Simulation summary

ZrTiO4 [P2/c] was studied in PET-OMat-S (machine-learned potential) (remark: without LO-TO splitting), where its top optical phonon equals 778 cm⁻¹. In experiments on ZrTiO4 (alloy, Pbcn), the highest zone-centre phonon is 799 cm⁻¹ (Raman spectroscopy).
Within GGA-PBE, ZnCuZr₂Si₄ [P-4m2] is found to have a density of states within about 0.2 eV of the Fermi level of 0.150 states/eV per atom.
Within PBE+D3(BJ), InCuF₄ [C2/m] (-2.4% isotropic strain within the (001) plane) is found to have a volume of 14.0 Å³ per atom.
Within GGA-PBEsol, Al₃NPAs [P3m1] (-1% isotropic strain within the (0001) plane) is found to have a volume of 17.4 Å³ per atom.
VTiS₃Se [P3m1] (at the lattice parameters of TiMoS₃Se) was studied in r²SCAN+rVV10, where its net moment equals 0.16 μB per atom.
Within r²SCAN, W₂GaCuO₈ [C2/c] ((100) in-plane biaxial strain of +2%, no out-of-plane cell relaxation) (remark: doubtful) is found to have a mean electron mass of 1.94 electron masses.
AlGaInN₃ [P3m1] (uniaxial strain ε = +1.2% along [0001]) was studied in HSE06@PBE, where its calculated smallest direct gap equals 1.455 eV.
Within r²SCAN, Nb2TiVSe8 [C2/m] is found to have a net moment of 0.22 μB per atom.
Within GGA-PBEsol, AlTiN₂ [P4/mmm] is found to have a bulk modulus of 274 GPa.
Al3PNSb [P3m1] was studied in PET-OMat-S (machine-learned potential), where its shear modulus (Hill average) equals 25.09 GPa, its Young's modulus (Hill average) equals 67.44 GPa, its elastic constant C11 equals 88.14 GPa, its elastic constant C12 equals 49.77 GPa, its elastic constant C13 equals 60.96 GPa and its elastic constant C33 equals 161.9 GPa.
Within GFN1-xTB (tight binding), GaAlP2 [P3m1] is found to have a volume of 21.9 Å³ per atom.
Within PET-OMat-S (machine-learned potential), Y2Ru2GeSi [Pmn21] (+0.5% uniaxial strain along [100]) is found to have a volume of 18.5 Å³ per atom.